Simulation summary

Crystal & Space group & System & experiment & Theory & Remark & Result \\
\hline
triclinic GaYI₂Cl₂ & P1̄, #2 & +2% biaxial strain in (001), no Poisson relaxation & - & HSE06 & - & computed energy band gap 2.66 eV \\
orthorhombic tantalum sulfide TaS₂ & Fmm2, #42 & - & - & HSE12 & - & density of states within about 0.2 eV of the Fermi energy 0.568 states/eV per atom; Fermi-surface average of vF 3.615 10⁵ m/s \\
orthorhombic calcium copper oxide CaCuO₂ & Cmmm, #65 & external pressure of 16 GPa & - & GGA-PBEsol & - & volume per atom 10.4 Å3/atom \\
Mo5Ag3Ni2 & Cm & at 10 GPa & - & r²SCAN+rVV10 & - & density of states within about 0.2 eV of the Fermi energy 0.669 states/eV per atom \\
trigonal BeNa₂GeP₂ & P3m1, #156 & at the lattice parameters of Na₂BeGeAs₂ & - & r²SCAN & - & onset of the high-absorption region (α ≥ 10/μm) 2.075 eV; 589 nm reflectivity 32.72 %; n(589 nm) 3.601; k (589 nm) 0.489; n(193 nm) 1.633; k (193 nm) 2.283 \\
B2 MnPd & Pm-3m & +2.4% biaxial strain in the (001) plane, other dimensions held & - & r²SCAN & not the ground state & magnetic moment per atom 2.31 μB per atom \\
hexagonal Zr₃Ti₃Sn₂Pb intermetallic & P6̄2m, #189 & - & - & r²SCAN+SOC & - & formation energy from the elements -0.43 eV/atom \\
rhombohedral Pd₂AuBi₄ intermetallic & R3̄m, #166 & - & - & mBEEF & - & density of states within about 0.2 eV of the Fermi energy 0.376 states/eV per atom \\
Sr4Ag3Sn & Pmm2 & +3% biaxial strain in the (001) plane, other dimensions held & - & TM & - & density of states within about 0.2 eV of the Fermi energy 0.741 states/eV per atom \\
triclinic GaAgP₂SeS₅ & P1, #1 & - & - & rev-vdW-DF2 & - & volume per atom 21.0 Å3/atom \\
cubic perovskite SrSiO₃ & - & -0.5% (001) biaxial strain & unstrained SrSiO3 (C2/c): volume = 14.92 Å³/atom (293 K, diffraction) & LDA & - & volume per atom 9.5 Å3/atom \\
monoclinic hafnium manganese oxide HfMnO₄ & P2₁/c, #14 & - & - & r²SCAN & - & volume per atom 10.8 Å3/atom \\
monoclinic tantalum tin platinum sulfide TaSn₂PtS₈ & P2/m, #10 & -0.5% (001) biaxial strain & - & r²SCAN+rVV10 & - & distance from Sn to its farthest first-shell neighbor 2.550 Å; strain component in the direction normal to (001) 0.467 % \\
chalcopyrite GaAgS₂ & I4̄2d, #122 & -0.8% (100) biaxial strain & unstrained GaAgS2 (chalcopyrite, I-42d): band gap = 2.73 eV (300 K) & HSE06 & - & computed energy band gap 2.30 eV \\
trigonal TiHf₄S₅Se₅ & P3m1, #156 & - & - & r²SCANh & - & computed direct gap Eg,dir 0.898 eV \\
monoclinic ScNa₂AsSe₂S₂ & P2/m, #10 & at the lattice parameters of Na₂ScSbSe₂S₂ & - & HSE06 & doubtful & me* 0.27 mₑ \\
cubic cesium neptunium bromide Cs₂NpBr₆ & Fm3̄m, #225 & - & - & LDA+U & - & volume per atom 33.9 Å3/atom \\
L12 Co₃Nb & Pm3̄m, #221 & [001] axis strained uniaxially by +1.6% & - & N12 & - & volume per atom 11.6 Å3/atom \\
triclinic Sn₂GeTeSe₃ & P1, #1 & P1-type order, 42% pairs of dissimilar atoms & - & r²SCAN & - & volume per atom 27.8 Å3/atom \\
trigonal strontium barium telluride SrBa₂Te₃ & P3̄m1, #164 & - & - & HSE06 & - & computed energy band gap 2.33 eV \\
triclinic C₄H₈N₁₀S₈ & P1̄, #2 & - & - & vdW-DF3-opt2 & doubtful & harmonic average of the effective mass of holes over crystal directions 2.530 mₑ \\
rhombohedral Mg₂Ir₃Ga intermetallic & R3̄m, #166 & - & - & r²SCAN & - & volume per atom 16.1 Å3/atom \\
cubic Ru₅Ni₃ intermetallic & Im3̄m, #229 & - & - & HSE06 & doubtful: it includes the strain energy of another functional's geometry & formation energy from the elements 0.44 eV/atom \\
rhombohedral Ga₄AlNP₄ & R3m, #160 & -4.5% (0001) biaxial strain & - & rMS-RPBEl & - & strain energy Es 50.99 meV atom⁻¹; half-trace of the in-plane stress tensor (compression negative) -10.15 GPa \\
tetragonal beryllium zinc lead arsenide BeZnPb₂As₄ & I4̄2m, #121 & - & - & r²SCAN & - & mass per unit volume 6.529 g/cm3; average nearest-neighbor distance ⟨dNN⟩ 2.418 Å; length of lattice vector a 5.899 Å; unit cell dimension c 11.53 Å; average distance from the Pb site to its 4 nearest neighbors 2.705 Å \\
tetragonal LaZrPd₆ intermetallic & P4/mmm, #123 & - & - & r²SCAN & - & volume per atom 17.3 Å3/atom \\
tetragonal MgHfPtZn intermetallic & P4₂/mmc, #131 & - & - & r²SCAN & doubtful & total energy with respect to the F4̄3m-ordered phase 32.58 meV atom⁻¹ \\
tetragonal RhAu₈ intermetallic & I4/mmm, #139 & [001] axis strained uniaxially by +3% & - & r²SCAN & - & length of lattice vector a 8.524 Å; unit cell dimension c 4.260 Å; mass per unit volume 18.01 g/cm3; average nearest-neighbor distance ⟨dNN⟩ 2.808 Å; minimum distance from Rh to its nearest neighbors 2.817 Å; distance from Rh to its farthest first-shell neighbor 2.907 Å \\
MnAl2GeO6 & R3 & - & - & r²SCAN & - & formation energy from the elements -2.55 eV/atom \\
monoclinic Ge₆Se₅Te & C2/m, #12 & [100] axis strained uniaxially by -3% & - & PET-MAD-S 1.6 (machine-learned potential) & - & volume per atom 23.5 Å3/atom \\
WNi7 & Fm-3m & - & - & GGA-PBEsol & doubtful; without LO-TO splitting & highest optical phonon frequency at Γ 288 1/cm \\
cubic sodium rhenium fluoride NaReF₆ & Fm3̄m, #225 & - & - & r²SCAN & - & near-EF spin polarization 100 %; maximum site-projected spin moment 1.691 μ_B \\